Crystal  Symmetry  System  observed  Functional  Volume per atom [Å³ per atom]
Bi2Sr2O2S3  C2/m  -  -  DFT (PBEsol)  22.2
Hg2SiSe4  I-42m  -  -  r²SCAN+D4  27.7
cubic perovskite NbSrO3  -  -  NbSrO3 (Pnma): volume = 13.07 Å³/atom (diffraction)  MACE-MPA-0 (machine-learned potential)  13.6
Ni4PdTi  F-43m  -2.4% uniaxial strain along [001]  -  DFT (PBEsol)  11.7
Sn4Fe3  C2/m  -  -  PET-OMat-S (machine-learned potential)  18.8
CrV6Ge  P3  -  -  PET-OMat-S (machine-learned potential)  13.3
Al3Ga3P4As2  P3m1  -  -  r2SCAN meta-GGA  21.2
A15 V3Si  Pm-3n  -0.5% uniaxial strain along [110]  unstrained V3Si (Pm-3n): volume = 13.15 Å³/atom (diffraction)  CHGNet 0.3.0 (machine-learned potential)  13.0
Al2CuNi3  P3m1  +1.2% biaxial strain in the (11-20) plane  -  HSE06 hybrid DFT  12.2
C16H48Ge4In2P2  P-1  -  -  r²SCAN+rVV10  10.2
Mn2HfAs2  I4/mmm  -  -  vdW-DF3-opt2  14.7
C20H8O2  P21/c  -  -  r²SCAN+D3(BJ)  9.5